GGA-PBEsol gives Ti₂MoIr in #225 (keeping the Ti₂MoAl lattice) a lowest optical phonon at the zone centre (negative if imaginary) of 157.8 cm⁻¹. vdW-DF2 gives Sn₂HfRuO₆ in #12 a magnetic moment of 0.19 μB per atom. r²SCAN predicts that lithium indium diselenide (LiInSe₂) in #140 has a hole mass (harmonic mean over directions) of 0.608 m_e. GLLB-SC gives PbCdS2 in P3m1 (at 1.5 GPa) a computed smallest direct gap of 3.075 eV. GGA-PBE predicts that ordered Hf₀.₅Zr₀.₂₅Ti₀.₂₅S₂ in #111 (under 10 GPa) has a volume of 18.4 Å³ per atom. PET-OMat-S (machine-learned potential) predicts that Ag3Au3GaSb in R3m has an elastic constant C11 of 92.32 GPa, an elastic constant C12 of 106.1 GPa, an elastic constant C13 of 67.84 GPa, an elastic constant C33 of 81.81 GPa and an elastic constant C44 of -15.22 GPa. GFN1-xTB (tight binding) gives NbMoS₂Se₂ in #6 (remark: without LO-TO splitting) a highest zone-center phonon of 359 cm⁻¹. GGA-PBE gives Ru5Co in P-3m1 (+3% biaxial strain in the (0001) plane) a strain normal to the (0001) plane of -1.722 %. BLYP predicts that wolframite nickel tungstate (non-spin-polarized) (remark: doubtful: it includes the strain energy of another functional's geometry) has an energy relative to the ferromagnetic start of 681.9 meV per Ni atom. GW (G₀W₀@PBE) gives matlockite PbFCl a computed band gap of 4.78 eV. Experimentally, it has an optical gap of 4.59 eV (single crystal, transmission edge). MACE-MPA-0 (machine-learned potential) gives ordered Mg₀.₅Cd₀.₂₅Zn₀.₂₅O in #156 (remark: without LO-TO splitting) a highest zone-center phonon of 567 cm⁻¹. PET-OMat-S (machine-learned potential) predicts that Cs₂AuTlI₆ in #123 has a volume of 45.7 Å³ per atom. MACE-MPA-0 (machine-learned potential) gives AuNi₃Sn₄ in #12 a volume of 19.1 Å³ per atom. LDA gives ordered HgS₀.₅Se₀.₅ in #8 ((010)-plane biaxial strain: +0.8%) a volume of 26.6 Å³ per atom. PBE0 gives Lu4ScGaAl2O12 in R3 a computed smallest direct gap of 6.502 eV. SevenNet-0 (machine-learned potential) predicts that HfGe₂SiO₈ in #6 ((001)-plane biaxial strain: +0.8%) has a volume of 10.1 Å³ per atom. PW91 gives TlAlH₄ in #140 ((001)-plane biaxial strain: +1.5%) an energy relative to the unstrained cell of 0.694 meV/atom and a mean in-plane stress, positive in tension of 0.863 GPa. AM05 predicts that SnGeSi10 in Cm (-1% biaxial strain in the (100) plane) has a hole mass (harmonic mean over directions) of 0.202 m_e, an energy relative to the unstrained cell of 2.711 meV/atom and a mean in-plane stress, positive in tension of -2.019 GPa. r²SCAN predicts that cotunnite-type CaH2 in Pnma (remark: doubtful: the result may have an error that comes from the set-up or the analysis) has an electron effective mass of 0.77 electron masses. PET-OMAD-S (machine-learned potential) gives PdCo2Si6 in P-3m1 (-4.5% biaxial strain in the (10-10) plane, other dimensions held) an energy relative to the unstrained cell of 70.11 meV/atom and a mean in-plane stress, positive in tension of -20.54 GPa. GGA-PBEsol gives barium zirconium selenide (BaZrSe₃) in #62 a shear modulus (Hill average) of 27.68 GPa, a Young's modulus (Hill average) of 69.76 GPa, a Poisson's ratio (Hill average) of 0.260, a longitudinal speed of sound in a polycrystal of 3.821 km/s and a transverse speed of sound in a polycrystal of 2.175 km/s. PET-OMAD-S (machine-learned potential) gives GeSn2 in P-3m1 (at 3 GPa) a volume of 28.9 Å³ per atom. GGA-PBEsol predicts that a sheet of Sn2SSe (+3.2% uniaxial strain in its plane, at right angles to a shortest lattice vector) has an electron affinity of 3.57 eV. PET-MAD-S 1.6 (machine-learned potential) gives PbCaSn₂O₆ in #123 (under 4 GPa) a volume of 12.9 Å³ per atom. r²SCAN predicts that NbSi2C2Sn in Imm2 (at 3 GPa) has a density of states within about 0.2 eV of the Fermi level of 0.412 states/eV per atom. GGA-PBEsol gives ordered Sn₀.₅Si₀.₅O₂ in #65 (keeping the GeSiO₄ lattice) a lowest optical phonon at the zone centre (negative if imaginary) of -134.2 cm⁻¹ and a mean electronic relative permittivity of 3.652. rev-vdW-DF2 gives SrSn₃O₄ in #8 a formation energy of -1.69 eV per atom. r²SCAN gives Ta₃NbCN₃ in #8 a formation energy of -0.73 eV per atom. GGA-PBE predicts that MnGeO4 in Cmmm (+2% biaxial strain in the (001) plane, other dimensions held) has a largest spin moment on one atom of 2.620 μB, an energy relative to the unstrained cell of 9.353 meV/atom and a mean in-plane stress, positive in tension of 7.862 GPa. GGA-PBE predicts that LiCuZr₄S₈ in #216 has a formation energy of -1.48 eV per atom. GGA-PBE predicts that zirconium silicate (ZrSiO₄) in #3 (keeping the TiSiO₄ lattice) has a mean distance to the nearest neighbour of 1.718 Å and a mean distance from the Zr site to its 4 nearest neighbours of 1.961 Å. HSE06@PBE gives Pb₂ZrSnO₆ in #160 (-2.25% [0001] uniaxial strain, lateral dimensions fixed) a computed smallest direct gap of 4.477 eV.